1. geikielite (TiMgO3) in R-3, no. 148: PBE formation energy -3.0 eV/atom [observed: formation enthalpy = -1570 kJ/mol (298 K, Kubaschewski's thermochemical tables)]
2. Pt4Ni4Ge3Si5 in Pm: MACE-MPA-0 (machine-learned potential) formation energy -0.5 eV/atom
3. Ge2Ga2Se5 in P-3m1: LDA formation energy -0.3 eV/atom
4. Ga2V2BaO7 in P1, no. 1: PBE+U formation energy -2.4 eV/atom
5. ZrWTa2Si4 in Pmm2, no. 25: PBE formation energy -0.2 eV/atom
6. CdZnSe2 in P3m1: PET-OMAD-S (machine-learned potential) formation energy -0.6 eV/atom
7. Ge3SiO8 in Pmm2, no. 25: PW91 (remark: doubtful: it includes the strain energy of another functional's geometry) formation energy -1.8 eV/atom
8. CaCr2CGe in Cmcm: PBE formation energy -0.1 eV/atom
9. Co4GeSi3 in P21, no. 4: SevenNet-l3i5 (machine-learned potential) formation energy -0.5 eV/atom
10. Ga2InN2As in P3m1, no. 156: MACE-MPA-0 (machine-learned potential) formation energy -0.1 eV/atom
11. Al7LaN8 in P4/mmm, no. 123: PET-OMat-S (machine-learned potential) formation energy -0.9 eV/atom
12. HfTiGe2 in Amm2: LDA formation energy -0.5 eV/atom
13. Cu2TeSe in P3m1: LDA formation energy 0.0 eV/atom
14. Ta2SiGe in Pmmm, no. 47: PBE formation energy -0.1 eV/atom
15. NiCo3Si8 in Cmmm, no. 65: PW91 formation energy -0.4 eV/atom
16. PtTaS4 in P2/m, no. 10: PBE (remark: doubtful: it includes the strain energy of another functional's geometry) formation energy -0.6 eV/atom